PBEsol+SOC run on RuAl2 (Fm-3m, No. 225) finished: density of states within about 0.2 eV of the Fermi energy = 0.402 states/eV per atom, ⟨vF⟩ = 7.737 10⁵ m/s
DFT-PBEsol run on gamma-TiCu (P4/nmm), +2.25% biaxial strain in the (001) plane, other dimensions held finished: density of states within about 0.2 eV of the Fermi energy = 0.627 states/eV per atom, ⟨vF⟩ = 3.698 10⁵ m/s, strain-induced change in total energy = 11.12 meV atom⁻¹, mean in-plane stress σ∥ (positive = tensile) = 6.401 GPa
BLYP run on SrSnBi2 (I4/mmm), -1.6% uniaxial strain along [110] (remark: doubtful: it relaxed to a cell whose proportions differ from the given one's by over 8%) finished: density of states within about 0.2 eV of the Fermi energy = 0.427 states/eV per atom, strain-induced change in total energy = 0.798 meV atom⁻¹, uniaxial stress (tension positive) = -0.467 GPa
optB88-vdW run on Au2In (Amm2), +1.5% biaxial strain in the (001) plane finished: density of states within about 0.2 eV of the Fermi energy = 0.281 states/eV per atom
DFT (LDA) run on Au2GaAlO4 (P-3m1), on the lattice of In2GaAlO4 (remark: doubtful) finished: density of states within about 0.2 eV of the Fermi energy = 0.078 states/eV per atom
DFT (LDA) run on VZrSi2 (Pmmm, No. 47) finished: density of states within about 0.2 eV of the Fermi energy = 0.742 states/eV per atom, ⟨vF⟩ = 3.760 10⁵ m/s
DFT-PBE run on Ge2ZrNbO6 (Amm2) finished: density of states within about 0.2 eV of the Fermi energy = 0.345 states/eV per atom
DFT (LDA) run on InAgO (P4/mmm, No. 123), at p = 2.5 GPa (remark: doubtful) finished: density of states within about 0.2 eV of the Fermi energy = 0.154 states/eV per atom
DFT-PBE run on Co2CuAl2 (I4/mmm) (remark: doubtful) finished: density of states within about 0.2 eV of the Fermi energy = 0.776 states/eV per atom
DFT-r2SCAN run on TaScMg2 (Pmm2, No. 25) finished: density of states within about 0.2 eV of the Fermi energy = 0.920 states/eV per atom
DFT-PBE run on Pb2W (P6222, No. 180), -1% (0001) biaxial strain finished: density of states within about 0.2 eV of the Fermi energy = 0.519 states/eV per atom
rSCAN run on CdGe2SnTe5 (P3m1, No. 156) finished: density of states within about 0.2 eV of the Fermi energy = 0.540 states/eV per atom
DFT-PBE run on platinum monogermanide (P63mc, No. 186) finished: density of states within about 0.2 eV of the Fermi energy = 0.537 states/eV per atom
DFT (LDA) run on Ta2SnCGe2 (I-4m2, No. 119) (remark: doubtful) finished: density of states within about 0.2 eV of the Fermi energy = 0.608 states/eV per atom
DFT-PBE run on Al4CuIrRu2 (Pmmm, No. 47) finished: density of states within about 0.2 eV of the Fermi energy = 0.291 states/eV per atom
LAK run on trinickel aluminide (Fm-3m, No. 225) (remark: doubtful) finished: density of states within about 0.2 eV of the Fermi energy = 0.722 states/eV per atom
DFT-r2SCAN run on NbWSe4 (P-6m2) finished: density of states within about 0.2 eV of the Fermi energy = 0.447 states/eV per atom
PW91 run on wüstite (ferrous oxide), -0.5% (001) biaxial strain finished: density of states within about 0.2 eV of the Fermi energy = 0.613 states/eV per atom, ⟨vF⟩ = 3.266 10⁵ m/s, spin polarization ratio near the Fermi energy = -99.84 %, maximum spin magnetic moment on a single atom = 3.639 μ_B; vs experiment: FeO (Fm-3m): ordered moment = 4.03 μB (for Fe, for the composition Fe₀.₉₉O, at 8 K, by neutron diffraction, on a powder)
DFT-PBE run on VTaZrSc (Pmm2, No. 25) finished: density of states within about 0.2 eV of the Fermi energy = 1.071 states/eV per atom, ⟨vF⟩ = 3.041 10⁵ m/s
DFT-r2SCAN run on LiAuSn2 (P-3m1), -1% uniaxial strain along [0001] finished: density of states within about 0.2 eV of the Fermi energy = 0.333 states/eV per atom, ⟨vF⟩ = 10.13 10⁵ m/s
LAK run on Zr3Se4Te2 (P-3m1, No. 164) finished: density of states within about 0.2 eV of the Fermi energy = 0.198 states/eV per atom
SCAN run on NiFeB (Ima2, No. 46) finished: density of states within about 0.2 eV of the Fermi energy = 0.515 states/eV per atom, spin polarization ratio near the Fermi energy = -58.82 %, maximum spin magnetic moment on a single atom = 2.480 μ_B
DFT-PBEsol run on Al3Zr4 (P6/mmm, No. 191), +1.2% (0001) biaxial strain finished: density of states within about 0.2 eV of the Fermi energy = 0.512 states/eV per atom, strain-induced change in total energy = 4.261 meV atom⁻¹, mean in-plane stress σ∥ (positive = tensile) = 2.845 GPa
DFT-PBE run on AlGa3N2Sb2 (Cmm2, No. 35) finished: density of states within about 0.2 eV of the Fermi energy = 0.272 states/eV per atom
DFT-r2SCAN run on GeSiCSn (P3m1, No. 156) finished: density of states within about 0.2 eV of the Fermi energy = 0.197 states/eV per atom
DFT (LDA) run on GeMoCSn (R3m, No. 160) finished: density of states within about 0.2 eV of the Fermi energy = 0.819 states/eV per atom, ⟨vF⟩ = 4.074 10⁵ m/s
AM05 run on carborundum (P-6m2, No. 187) finished: density of states within about 0.2 eV of the Fermi energy = 0.289 states/eV per atom, ⟨vF⟩ = 10.78 10⁵ m/s, relative energy vs. the P3m1 polymorph = 1205 meV atom⁻¹
DFT-PBEsol run on HfMoCSi (R3m), on the lattice of NbMoCSi finished: density of states within about 0.2 eV of the Fermi energy = 0.605 states/eV per atom, ⟨vF⟩ = 3.864 10⁵ m/s
PW91 run on Ag2CuSn (Pmm2), +1% uniaxial strain along [010] finished: density of states within about 0.2 eV of the Fermi energy = 0.260 states/eV per atom
PBE+D3(BJ) run on Al2AsN (P4/mmm, No. 123) finished: density of states within about 0.2 eV of the Fermi energy = 0.178 states/eV per atom, ⟨vF⟩ = 3.738 10⁵ m/s
LDA (VWN) run on GaYN2 (P4/mmm, No. 123) (remark: doubtful) finished: density of states within about 0.2 eV of the Fermi energy = 0.159 states/eV per atom
DFT-PBE run on Cu2CoTi (Pmmm, No. 47) (remark: doubtful: the average over energy may be far from the value at the Fermi level itself, and can even change the other way) finished: density of states within about 0.2 eV of the Fermi energy = 0.616 states/eV per atom